DFT results

We ran HSE06 on tetragonal Cl₆Cs₂HgMn [I4/mmm] and found that its formation enthalpy is -1.58 eV/atom.
We ran r2SCAN+rVV10 on monoclinic As₅LaW₂ [P2₁] and found that its formation enthalpy is -0.43 eV/atom.
We ran r2SCAN on LiMgIrH6 [P-43m] and found that its formation enthalpy is -0.48 eV/atom.
When triclinic Ca₃GaLaSb₄ [P1̄] is calculated with r2SCAN, the formation enthalpy is -1.09 eV/atom.
We ran r2SCANh on BaVRuH6 [Cc] and found that its formation enthalpy is -0.46 eV/atom.
We ran r2SCAN on monoclinic CuGe₃MgN₅ [P2₁] and found that its formation enthalpy is -0.30 eV/atom.
We ran r2SCAN+U on tetragonal CrO₆RhSb [P4₂nm] and found that its formation enthalpy is -1.66 eV/atom.
We ran PBEsol on Bi [I4/mcm] and found that its formation enthalpy is 0.04 eV/atom.
We ran HSE06+D3 on triclinic CrF₇Mo [P1̄] and found that its formation enthalpy is -2.74 eV/atom.
When FeScAlVN4 [P4mm] is calculated with r2SCAN, the formation enthalpy is -1.13 eV/atom.
We ran r2SCAN on triclinic Cu₃LaO₆ [P1̄] and found that its formation enthalpy is -1.39 eV/atom.
We ran r2SCAN on YCoHfN3 [Cm] and found that its formation enthalpy is -1.32 eV/atom.
We ran r2SCAN on monoclinic Hf₂O₆Si [C2/c] and found that its formation enthalpy is -3.48 eV/atom.
We ran r2SCAN on hexagonal HfN (hafnium mononitride) [P6₃/mmc] and found that its formation enthalpy is -1.92 eV/atom. Experiment gives HfN (Fm-3m) a formation enthalpy of -374 kJ/mol (298 K).
We ran HSEsol on Rb2ZnSb2Te5 [Pnnm] and found that its formation enthalpy is -0.57 eV/atom.
We ran r2SCAN on tetragonal BaMoSe₄ [I4₁/a] and found that its formation enthalpy is -0.99 eV/atom.